Simulation summary

With PBEsol, we obtain for B2 nickel monoaluminide [Pm3̄m] (+0.8% isotropic strain within the (110) plane) a density of 6.001 g/cm³, a mean distance to the nearest neighbour of 2.477 Å, a shortest distance from Al to its first shell of neighbours of 2.477 Å, a longest distance from Al to its first shell of neighbours of 2.499 Å and a strain normal to the (110) plane of -0.545 %. Experiment gives unstrained NiAl (Pm-3m) a density of 5.9 g/cm³ (298 K).
Calculations on vanadium disulfide [P3̄m1] with PBE+D3(BJ) yield a lowest optical phonon at the zone centre (negative if imaginary) of 257.1 cm⁻¹.
Calculations on SrGdCuO4 [I4mm] with LDA yield a density of states within about 0.2 eV of the Fermi level of 0.259 states/eV per atom, a spin polarisation near the Fermi level of -0.09 % and a largest spin moment on one atom of 6.752 μB.
Calculations on Ba4InNbO8 [C2/m] with MACE-MPA-0 (machine-learned potential) yield an energy of formation of -2.7 eV/atom.
Calculations on xanthoconite (silver thioarsenite) (-1% [001] uniaxial strain) with HSE06@PBE yield a calculated band gap of 2.6 eV. As measured, unstrained Ag3AsS3 (proustite, R3c) has a band gap of 1.85 eV (powder, diffuse reflectance spectroscopy).
Calculations on CdZn₃ [Pmm2] (+1.6% [010] uniaxial strain) with PBE yield a longest distance from Zn to its first shell of neighbours of 3.288 Å and a mean transverse strain of -0.639 %.
With PBEsol, we obtain for titanium monosilicide [Cmmm] (+3% isotropic strain within the (010) plane) a density of states within about 0.2 eV of the Fermi level of 0.507 states/eV per atom and a mean in-plane stress, positive in tension of 3.878 GPa.
With PBE+U, we obtain for NaLiMn₃O₆ [C2] a calculated band gap of 0.9 eV.
Calculations on In4As3P [P-43m] (+2.4% biaxial strain in the (001) plane) with PBE (remark: doubtful: differences from other cells or methods may come from unequal k-meshes, smearings or other settings; without LO-TO splitting) yield a top optical phonon of 271 cm-1.
With vdW-DF2, we obtain for Cu2PbO2 [C2/c] an energy of formation of -0.9 eV/atom.
Calculations on PtNi₃GeSi₃ [Pm] (+1.5% [100] uniaxial strain) with LDA yield a density of states within about 0.2 eV of the Fermi level of 0.285 states/eV per atom and a uniaxial stress, positive in tension of 3.100 GPa.
With PBE+D3(BJ), we obtain for HfPtS₄ [P2/m] (-0.8% [001] uniaxial strain) a mean electron mass of 0.43 m_e.